According to SevenNet-0 (machine-learned potential), Ta2O5 (space group Cm) (-1.6% uniaxial strain along [001]) has a volume per atom of 13.1 Å^3/atom. When unstrained Ta2O5 (Pmmm) is measured, the volume is 12.73 Å³/atom (diffraction).
At the EAM (force field) level, orthorhombic TiMo (space group Cmmm, No. 65) (-0.5% (001) biaxial strain) (remark: doubtful: it relaxed to a cell whose proportions differ from the given one's by over 8%) shows a volume per atom of 16.4 Å^3/atom.
According to GFN1-xTB (tight binding), monoclinic GeSi$_5$ (space group C2/m, No. 12) ([001] axis strained uniaxially by -1.5%) has a strain-induced change in total energy of 2.379 meV/atom and a σ (uniaxial, tension positive) of -2.285 GPa.
According to PBE+U, rhombohedral Li$_4$Mn$_3$O$_8$ (space group R-3m, No. 166) has a lattice parameter along the a axis of 5.739 Å and a unit cell dimension c of 15.19 Å.